## Bi4Te2Se (R-3m)
PBE+D3(BJ) results
heat of formation: -0.22 eV per atom

## TiWNi3Al3 (R3m)
SevenNet-l3i5 (machine-learned potential) results
heat of formation: -0.39 eV per atom

## Fe4 O11 Sr4 (No. 65), uniaxial strain ε = -1% along [001]
GGA-PBEsol results
D(E) averaged from about 0.4 eV below to about 0.4 eV above E_F: 0.389 states/eV per atom
spin polarisation in the vicinity of the Fermi level: -31.14 %
maximum atom-resolved spin moment: 2.751 μB
strain energy E_s: 0.881 meV per atom
uniaxial stress (+ tensile, − compressive): -2.403 GPa
lab value: unstrained Fe4 O11 Sr4 (orthorhombic oxygen-vacancy-ordered perovskite, Cmmm): ordered moment = 3.55 μB (powder, for Fe, neutron diffraction)

## Li2 Mo1 Pb1 Se4 (No. 25), P = 2 GPa
GGA-PBE results
net spin moment: 0.18 Bohr magnetons per atom

## In2 S1 Te1 (No. 69)
GGA-PBEsol results
volume: 28.1 Å³/atom

## Ga2 N1 P1 (No. 156), P = 5 GPa
GGA-PBEsol results
volume: 14.9 Å³/atom

## Ag1 In1 Ni2 (No. 187)
DFT-LDA results
D(E) averaged from about 0.4 eV below to about 0.4 eV above E_F: 0.735 states/eV per atom

## Cu1 Ni1 (No. 65)
SevenNet-l3i5 (machine-learned potential) results
heat of formation: 0.05 eV per atom

## MnO2 (P42nm), at 8 GPa
r2SCAN meta-GGA results
hole effective mass (harmonic mean over directions): 1.673 m_0
maximum atom-resolved spin moment: 2.353 μB
lab value: MnO2 (rutile, P42/mnm) at ambient pressure: ordered moment = 2.34 μB (for Mn, neutron scattering)

## Cl9 Cs1 W3 (No. 147), +1.6% equibiaxial strain in (0001)
r2SCAN meta-GGA results
volume: 27.2 Å³/atom

## S1 Se1 Zn2 (No. 156), +2% equibiaxial strain in (0001)
mBJ results
hole effective mass (harmonic mean over directions): 0.653 m_0

## Cd2 Hg1 S2 Se1 (No. 156)
GGA-PBEsol results
lowest zone-center optical phonon frequency (negative if imaginary): 23.62 cm⁻¹

## Mo1 Nb1 Ru4 Ti2 (No. 47), -1.2% equibiaxial strain in (100)
WC results
D(E) averaged from about 0.2 eV below to about 0.2 eV above E_F: 0.860 states/eV per atom

## Al1 Ga1 N3 Y1 (No. 44)
PET-MAD-S 1.6 (machine-learned potential) results
lowest zone-center optical phonon frequency (negative if imaginary): -248.1 cm⁻¹

## TaVO5 (C2/m), +2% biaxial strain in the (001) plane
HSE03 results
calculated band gap: 2.41 eV

## YGaN2 (P3m1)
PET-OMAD-S (machine-learned potential) results
heat of formation: -0.94 eV per atom

## Au1 Pd1 Sn8 (No. 21)
DFT-LDA results
D(E) averaged from about 0.2 eV below to about 0.2 eV above E_F: 0.378 states/eV per atom

## Cu2 Sc1 (No. 139), P = 2.5 GPa
GGA-PBE results
volume: 14.8 Å³/atom

## Al1 Cu1 Sn1 (No. 107), keeping the CuInSn lattice
WC results
D(E) averaged from about 0.2 eV below to about 0.2 eV above E_F: 0.424 states/eV per atom
Fermi velocity averaged over the Fermi surface: 10.39 10⁵ m/s

## Ba2 O6 Ru1 Sn1 (No. 139), keeping the Sr2RuSnO6 lattice
GGA-PBE results
D(E) averaged from about 0.2 eV below to about 0.2 eV above E_F: 0.444 states/eV per atom
spin polarisation in the vicinity of the Fermi level: -92.71 %
maximum atom-resolved spin moment: 1.375 μB

## Te2SiO6 (P21/c)
DFT-LDA results
volume: 13.0 Å³/atom

## Li2CdZnP2 (R3m), +2% biaxial strain in the (0001) plane
PET-OMAD-S (machine-learned potential) results
volume: 17.3 Å³/atom

## Ge6 Hf1 Si5 (No. 115)
PET-OMAD-S (machine-learned potential) results
heat of formation: 0.12 eV per atom

## Cs2 O6 S1 Se1 Zn1 (No. 166), 0% unlike-species pairs, R-3m ordering
PBE+D3(BJ) results
heat of formation: -1.39 eV per atom